First-principles data

compound  symmetry  case  experiment  theory  remark  net spin moment [μB per atom]
cubic LiSrTiH6  F-43m, #216  under uniaxial strain of -3% in the [111] direction  -  HSE06 hybrid DFT  -  0.11
trigonal CoAl2  P-3m1, #164  pressurized to 2 GPa  -  DFT-LDA  -  0.06
Cd2Fe2Ta2O9  P-3c1  -  -  PBE+U  -  0.53
H2MnFeO4  Pmc21  at 4 GPa  -  r2SCAN meta-GGA  -  0.12
thortveitite-type cadmium pyrovanadate  -  -  -  r2SCAN meta-GGA  -  0.00
monoclinic Co2Ni  Cm, #8  +3% strain along the [001] axis, no transverse cell relaxation  -  r2SCAN meta-GGA  -  1.46
orthorhombic Fe2CoCu  Pmmm, #47  -  -  r2SCAN meta-GGA  -  1.79
cubic NiFe  Pm-3m, #221  -  Fe0.5Ni0.5 (alloy, Fm-3m): saturation moment per atom 1.69 μB (experimental value quoted from Swartzendruber et al.)  PW91  -  1.74
hexagonal CsTiBr3  P6_3/mmc, #194  +3% biaxial strain parallel to (0001), zero out-of-plane strain  -  GGA-PBEsol  doubtful: the k-mesh, or the interpolation on it, may be too coarse  0.28
hexagonal CsVBr3  P6_3/mmc, #194  FM ordering  -  GGA-PBEsol  -  0.60
tetragonal K2CoNiF6  P4/mmm, #123  (001) biaxial strain, ε = +0.5%  -  GGA-PBEsol  doubtful: the run may have ended in a false, metastable or unconverged electronic or spin state  0.34
L12 Fe3Ga  -  under uniaxial strain of +3% in the [001] direction  -  DFT-LDA  -  1.67
NiAs-type iron telluride  -  -  -  SCAN  -  1.01
Co3GeSnS2  R-3m  -  -  HSEsol  -  0.14
gamma-Fe2SiO4  Fd-3m  -  -  GGA-PBEsol  -  1.14
orthorhombic Fe2RhCo  Cmmm, #65  -  -  GGA-PBEsol  -  2.12
BaEuGe4P4  P42mc  -  -  PBE+U  -  0.70
tetragonal Mo4MnFeB4  P4/m, #83  +3% biaxial strain parallel to (001), zero out-of-plane strain  -  GGA-PBEsol  -  0.42
tetragonal Fe3Pt2  P4/mmm, #123  -  -  GGA-PBE  -  1.84
cubic MoNiSi  F-43m, #216  -  -  r2SCAN meta-GGA  -  0.62
MnFePt6  P4/mmm  +1.6% biaxial strain in the (100) plane  -  GGA-PBE  -  1.11
cubic Lu2CoZrO6  Fm-3m, #225  -  -  BLYP  -  0.07
tetragonal BaFe2PbO6  P4/mmm, #123  -  -  GGA-PBEsol  -  0.73
CoNiBr4  -  two-dimensional crystal  -  GGA-PBE  -  0.83
monoclinic RuCo6Ni  Pm, #6  under uniaxial strain of -1.5% in the [001] direction  -  GGA-PBEsol  -  1.22
CeAuSn  P63mc  +1% uniaxial strain along [0001]  -  RPBE  -  0.33
monoclinic CrMnP2S6  C2, #5  +1.5% biaxial strain parallel to (001), zero out-of-plane strain  -  DFT-LDA  -  0.70
MnSe  P63/mmc  +3.6% biaxial strain in the (11-20) plane, other dimensions held  -  GGA-PBE  not the ground state  2.10
PdPtMn2  F-43m  -  -  WC  not the ground state  2.02
PbVO3  P4mm  spins alternating (001) planes  -  GGA-PBEsol  -  0.00
tetragonal Sr3HfMn2O9  P4mm, #99  -  -  DFT-LDA  -  0.00
chromium(III) chloride  -  two-dimensional crystal, cell parameters taken from CrBr3  -  r2SCAN meta-GGA  -  0.75